First-principles data

r2SCAN+rVV10 run on hexagonal ZrCl3 (zirconium trichloride) (space group #189) finished: V/N = 26.4 Å3/atom; vs experimental value: ZrCl3 (C2/m): volume 40.84 Å³/atom (diffraction)
HSE run on rhombohedral TlAuI2 (thallium gold iodide) (space group #166) finished: V/N = 56.0 Å3/atom
r2SCAN+rVV10 run on orthorhombic BiSeI (bismuth selenoiodide) (space group #62) finished: V/N = 33.0 Å3/atom; vs experimental value: volume 32.34 Å³/atom (293 K, diffraction)
r2SCAN+rVV10 run on cubic BeP2O5F2 (space group #199) finished: V/N = 27.3 Å3/atom
r²SCAN run on Tl2CdSnS4 (space group Pmma) finished: V/N = 24.2 Å3/atom
r2SCAN+U run on monoclinic KMnFe4O8 (potassium manganese iron oxide) (space group #12) finished: V/N = 12.3 Å3/atom
r2SCAN+U+rVV10 run on Fe(OH)Cl (space group Cmc21) finished: V/N = 12.9 Å3/atom
r²SCAN run on Hg2Nb2O7 pyrochlore finished: V/N = 13.1 Å3/atom
r2SCAN+U run on tetragonal HeCoF3 (space group #127) finished: V/N = 11.2 Å3/atom
r²SCAN run on Ce3Ta2N6 (space group I4/mmm) finished: V/N = 14.5 Å3/atom
r²SCAN run on orthorhombic YScGe2 (yttrium scandium germanide) (space group #38) finished: V/N = 21.0 Å3/atom
r²SCAN run on tetragonal BaAl2O4 (barium aluminate) (space group #82) finished: V/N = 16.0 Å3/atom; vs experimental value: BaAl2O4 (P6322): volume 14.82 Å³/atom (diffraction)
GGA-PBE run on orthorhombic Ti3NiB2 (titanium nickel boride) (space group #38) finished: V/N = 11.7 Å3/atom
r²SCAN run on Ag3Co4O8 (space group R-3m) finished: V/N = 10.5 Å3/atom
r²SCAN run on tetragonal Lu3YN4 (lutetium yttrium nitride) (space group #123) finished: V/N = 13.6 Å3/atom
r2SCAN+rVV10 run on CsKSn2O3 (space group R32) finished: V/N = 23.6 Å3/atom